Zn7MgO8 (Pm)
functional: DFT (PBE)
average electron effective mass: 0.18 mₑ

GaAlN2 (Cm)
functional: DFT (PBEsol)
hole eff. mass (directional harmonic avg.): 0.508 mₑ

WNbS4, two-dimensional crystal, uniaxial strain of -1% in the sheet plane, transverse to the shortest primitive vector
functional: PET-OMAD-S (machine-learned potential)
strain-induced change in total energy: 0.893 meV atom⁻¹
2D uniaxial stress σ (positive in tension): -0.954 N/m

Si2ZrO6 (Immm)
functional: mBJ
remark: doubtful
average electron effective mass: 0.90 mₑ

AgNO3 (R3m)
functional: DFT (PBE)
V/N: 13.4 A^3/atom
measured: AgNO3 (Pbca): volume 12.97 Å³/atom (diffraction)

MnFe2Co4Ni5 (Pmmm), +2.4% uniaxial strain along [001]
functional: MACE-MPA-0 (machine-learned potential)
V/N: 11.3 A^3/atom

PtNiGeSi (Pm)
functional: r2SCAN meta-GGA
remark: doubtful: it includes the strain energy of another functional's geometry
ΔHf: -0.47 eV per atom

Al3B3N5As (P3m1)
functional: rev-vdW-DF2
ρ_calc: 2.774 g/cm3
average nearest-neighbor distance: 1.756 Å
lattice parameter a: 2.971 Å
c: 20.23 Å
average of the 3 shortest interatomic distances from the As site: 2.048 Å

NbScO4 (P2_1), constrained to the YNbO4 lattice
functional: DFT (PBE)
average electron effective mass: 2.23 mₑ

GeSn2C2 (Imm2), P = 0.5 GPa
functional: r2SCAN+rVV10
remark: doubtful: the average over energy may be far from the value at the Fermi level itself, and can even change the other way
DOS near EF (about ±0.2 eV): 0.288 states/eV per atom

ZrHfGe2O8 (I-4), (100) biaxial strain, ε = +2%
functional: DFT (PBE)
calculated band gap: 3.62 eV

WTi (Pm-3m), +1.2% [111] uniaxial strain
functional: RPBE
DOS near EF (about ±0.2 eV): 1.733 states/eV per atom
mean carrier speed at the Fermi energy: 4.304 10⁵ m/s
strain-induced change in total energy: 1.062 meV atom⁻¹
σ (uniaxial, tension positive): 1.821 GPa